First-principles data

18R-zinc(II) sulfide / HSE06 / theoretical energy gap 3.4 eV [measured: ZnS (sphalerite, F-43m): band gap 3.6 eV]
B₃V₂ (No. 63) / PBEsol (remark: without LO-TO splitting) / top zone-centre optical mode 943 cm-1
Co₂MgMn (No. 123) / PBEsol (remark: without LO-TO splitting) / top zone-centre optical mode 307 cm-1
ordered MgSe₀.₈Te₀.₂ (No. 160) / PET-OMat-S (machine-learned potential) / volume per atom 28 Å^3/atom
ScPd2Zn3 (P6/mmm) / PBEsol / elastic constant C33 245.4 GPa / elastic constant C44 45.65 GPa / Drude plasma energy ħω_p averaged over directions 5.971 eV / basal-plane Drude plasma energy ħω_p 5.293 eV / ħω_p,c 7.136 eV / direction-averaged ρλ 9.416 10⁻¹⁶ Ω m²
BaGe₂Zn₂ (No. 69) / PBEsol (remark: doubtful: it relaxed to a cell whose proportions differ from the given one's by over 8%) / ρλ along the c-axis 42.10 10⁻¹⁶ Ω m²
CoFeScZr (No. 99) / PBEsol / volume per atom 15 Å^3/atom
GeRhZr₂ (No. 11) / SevenNet-0 (machine-learned potential) / volume per atom 19 Å^3/atom
SnRuGe (F-43m) / PET-OMat-S (machine-learned potential) / shear modulus (VRH average) 28.25 GPa / polycrystalline Young's modulus (Hill) 78.22 GPa / elastic constant C11 154.5 GPa / elastic constant C12 91.90 GPa / elastic constant C44 26.37 GPa / ν_VRH 0.384
AgBr₃ClRb₂ (No. 38) / MACE-MPA-0 (machine-learned potential) / shear modulus (VRH average) 5.33 GPa / polycrystalline Young's modulus (Hill) 13.16 GPa / ν_VRH 0.234 / polycrystalline longitudinal elastic wave velocity v_l 2.163 km/s / shear sound speed (polycrystalline) 1.275 km/s / elastic-constant Debye temperature T_D 123.0 K
ordered Si₀.₅Ge₀.₅ (No. 51) / HISS / theoretical direct band gap 1.410 eV
Ge₂SbTi₃Zr₃ (No. 189) / MACE-MPA-0 (machine-learned potential) / K_0 138 GPa
GaAl2BN4 (I-4), at 8 GPa / r2SCAN / volume per atom 9 Å^3/atom
La2Pb2SO3Cl2 (Pm) / SevenNet-0+D3(BJ) (machine-learned potential) / volume per atom 23 Å^3/atom
Mg₂SSe₃Zn₂ (No. 160), on the lattice of Cd2Zn2SSe3 / evGW0@r²SCAN / theoretical energy gap 3.1 eV
HfPb2SiO8 (I-4m2) / PET-OMat-S (machine-learned potential) / volume per atom 13 Å^3/atom
HfZrWC2 (R3m) / PBEsol / DOS near E_F (about ±0.2 eV) 0.327 states/eV per atom / shear modulus (VRH average) 126.9 GPa / polycrystalline Young's modulus (Hill) 321.8 GPa / elastic constant C11 393.0 GPa / elastic constant C12 122.4 GPa / elastic constant C13 154.9 GPa
PtIrCu2 (Fm-3m), on the lattice of PtAgCu2 / PBEsol / magnetic moment per atom 0.2 μB per atom
ordered Nb₀.₅Ta₀.₅Mo₂ (No. 35) / PBEsol (remark: without LO-TO splitting) / top zone-centre optical mode 257 cm-1
Na2AgCl3 (Immm) / LDA / ε_∞ (isotropic average) 3.340 / directionally averaged long-wavelength refractive index 1.827
AgZn2AlS4 (I-42m) / r2SCAN / static relative permittivity 8
CsF₅Pb₂ (No. 139) / PBEsol (remark: without LO-TO splitting) / top zone-centre optical mode 314 cm-1
WN (Pm-3m) / SCAN / volume per atom 11 Å^3/atom [measured: WN (P-6m2): volume 10.23 Å³/atom (diffraction)]
AlAs₄In₄Sb (No. 160), +2.25% shear strain between [1-100] and [11-20] / PBEsol / strain energy 1.305 meV atom⁻¹ / shearing stress 0.665 GPa